NiC2N2Se2 (C2/m) / BEEF-vdW (remark: doubtful) / average electron effective mass: 1.23 m_e
Cd₃Zn₃Hg₆Se₄Te₈ (C2) / GGA-PBEsol / E_form: -0.3 eV per atom
TaW6Mo (P4/mmm), neutral W-on-Mo antisite, 32-atom cell, from the pure elements / r²SCAN / ΔE_f: 0.0 eV
AlCoCr₂Y₂ (C2/m) / PET-OMat-S (machine-learned potential) / E_form: 0.0 eV per atom
TiTa3Co8 (P-4m2), W substituting for Ta (next to 12 Co and 4 Ta), 1 in 6 / r2SCAN+rVV10 (remark: doubtful: it includes the strain energy of another functional's geometry) / substitution energy E_sub: 0.5 eV
Ni₃Sb (I4/mmm) / PET-OMat-S (machine-learned potential) / E_form: -0.1 eV per atom; vs observed: Ni3Sb (δ, Pmmn): formation enthalpy = -75.3 kJ/mol
MoW₂Ta (P4mm) / r2SCAN+D3(BJ)-ATM / cell volume per atom: 16 Å³ per atom
Y4CuSn8 (Pmm2), La substituting for Y (site 2 of 4), 1 in 8 / GGA-PBEsol / substitution energy E_sub: 0.1 eV
Pd₂PtHfTe₈ (P3m1) / r2SCAN+SOC / density of electronic states g(E) within roughly 0.4 eV on either side of the Fermi level: 0.394 states/eV per atom
Ca2Ni3P4 (P-4m2), neutral Ca vacancy, 36-atom cell, from the pure elements / MACE-MPA-0 (machine-learned potential) / ΔE_f: 3.4 eV
TiLi₂Cs₂Se₄ (C222) / MACE-MPA-0 (machine-learned potential) / Hill shear modulus: 10.81 GPa / polycrystalline Young's modulus (Hill): 26.74 GPa / highest Γ-point phonon frequency of the simulation cell: 364.3 cm-1 / VRH Poisson's ratio: 0.237 / longitudinal sound velocity v_l (polycrystalline): 2.914 km/s / aggregate shear-wave velocity V_S: 1.712 km/s
K3AlO3 (C2/m), Ge substituting for Al, 1 in 4 / HLE17 / total magnetization of the cell: 1 Bohr magnetons / largest local magnetic moment (spin contribution): 0.206 Bohr magnetons
L12 Fe₃Ge, bismuth at the iron position, dopant: Bi, 4.17% / GGA-PBEsol / density of electronic states g(E) within roughly 0.4 eV on either side of the Fermi level: 1.073 states/eV per atom / spin polarization near the Fermi level: -46.38 % / total magnetization of the cell: 44.35 Bohr magnetons / largest local magnetic moment (spin contribution): 2.233 Bohr magnetons
Zr₆SiSb₂ (P-62m), (10-10) face, film thickness 6.5 Å / vdW-DF2 (remark: doubtful: it includes the strain energy of another functional's geometry) / surface formation energy: 1.2 J/m²
Ca3PBr2Cl (P4/mmm) / HSE / calculated bandgap: 2.6 eV
PtHfS₂Se₂ (P3m1), neutral sulfur antisite on the selenium site (next to 3 Pt), periodic cell with 24 atoms / r2SCAN+D3(BJ) / mean radial shift ⟨Δr⟩ of the defect's first neighbours (negative if inward): -0.025 Å / maximum host-atom displacement: 0.065 Å
monoclinic NbAlO₄ (C2/m) / HSE06@PBE / calculated minimum direct band gap: 5.786 eV
Al₅ScN₆ (P-4m2) / vdW-DF-C09 / calculated width of the largest electronic gap close to E_F: 2.559 eV / calculated energy gap between occupied and unoccupied states: 2.559 eV
NiPt₃Co₂ (P-3m1), (0001) face, film thickness 19.3 Å / GGA-PBEsol / vacuum work function: 5.3 eV
InSb, selenium at the indium position, 1 of 16 replaced / GGA-PBEsol / calculated width of the largest electronic gap close to E_F: 0.297 eV / calculated energy gap between occupied and unoccupied states: 0.000 eV; vs observed: undoped InSb (ZnS type, F-43m): band gap = 0.17 eV (298 K)
beta-In₂S₃ / HSE / calculated width of the largest electronic gap close to E_F: 1.879 eV / calculated energy gap between occupied and unoccupied states: 1.879 eV; vs observed: band gap = 2.0 eV (beta, tetragonal, single crystal, optical absorption)
Zn₂MgO₃ (P-3m1), manganese at the zinc position (site 2 of 2), 1 of 16 replaced / HSE / calculated energy gap between occupied and unoccupied states: 2.001 eV / total magnetization of the cell: 5 Bohr magnetons / largest local magnetic moment (spin contribution): 4.411 Bohr magnetons
HgCd₂Te₃ (Cmc2₁), (110) face, film thickness 13.8 Å / HSE12s / EA: 4.0 eV
Cu₄Ge₂SeS₅ (P1) / r2SCAN+D3(BJ)-ATM / cell volume per atom: 19 Å³ per atom